Calculated properties

* Ni1 Pt2 Ru5 [C2/m, No. 12]: MACE-MPA-0 (machine-learned potential) S-wave velocity of the polycrystalline material 3.347 km s⁻¹, θ_D from elastic constants 460.5 K
* Al2 As2 Ga5 P5 [Cm, No. 8], neutral vacant Ga site (site 5 of 5), 28-atom simulation cell, with respect to the elemental phases: DFT-PBEsol defect formation energy 4.35 eV
* Cu4 Mo1(110) [I4/mmm, No. 139], thickness t = 5.4 Å: DFT-r2SCAN average DOS within approximately ±0.2 eV of the Fermi level 0.696 states/eV per atom
* Au1 Pd2 Zn1 [Fm-3m, No. 225]: vdW-DF3-opt1 (remark: doubtful: it includes the strain energy of another functional's geometry) heat of formation -0.33 eV atom⁻¹
* Cu2 Se4 W1 [P-42m, No. 111]: r2SCAN+rVV10 a-axis lattice constant 5.522 Å, cell length c 5.515 Å, D_calc 6.189 g/cc, mean nearest-neighbour (NN) spacing 2.378 Å, average distance from W to its 4 nearest neighbors 2.365 Å [lab value: a = 5.531, c = 5.552 Å (powder XRD)]
* Rb2CaCl2I2 [I4/mmm], (100) surface, 8.0 Å film: DFT-PBEsol surface formation energy 0.20 J m⁻²
* cubic Ba2CaWO6(110), thickness t = 11.8 Å: DFT-r2SCAN electron affinity (EA) 2.08 eV
* Mg4 Nb1 Pd5 [P4/mmm, No. 123], neutral vacant Nb site, 40-atom simulation cell: DFT-r2SCAN average DOS within approximately ±0.4 eV of the Fermi level 0.386 states/eV per atom
* Au8 Ca1 Ni4 [C2/m, No. 12], substitutional Ga impurity at the Au site (14-fold site), on 1 of 16 sublattice sites: DFT-PBEsol average DOS within approximately ±0.4 eV of the Fermi level 0.740 states/eV per atom
* Al1 Mo1 O6 Sr2 [Fm-3m, No. 225], neutral Al-on-Mo antisite, 40-atom simulation cell, with respect to the elemental phases: DFT-PBEsol defect formation energy -3.01 eV
* VMn5Ga4 [P4/mmm], (110) surface, 4.0 Å film: DFT (LDA) (remark: doubtful) E_vac − E_F 4.71 eV
* Ag5 Mg6 Sn1 [C2/m, No. 12], neutral vacant Ag site (site 3 of 3), 24-atom simulation cell: r2SCAN+rVV10 average DOS within approximately ±0.4 eV of the Fermi level 0.281 states/eV per atom
* Sc5Co4Ga [P4/mmm], (101) surface, 9.2 Å film: DFT-r2SCAN (remark: doubtful) E_vac − E_F 3.64 eV
* Ca3 Mn1 O6 Zn1 [R-3c, No. 167]: vdW-DF (remark: not the ground state) maximum site-projected spin moment 2.581 μB [lab value: ordered moment = 2.43 μB (for Mn, neutron powder diffraction)]
* Cs2RuCl6 [Fm-3m]: r2SCAN+rVV10 maximum site-projected spin moment 1.407 μB
* Ge2 N1 Sc2 V2 [I4/mmm, No. 139], neutral vacant Sc site, 35-atom simulation cell, with respect to the elemental phases: DFT-HSE06 (remark: doubtful: it includes the strain energy of another functional's geometry) defect formation energy 3.09 eV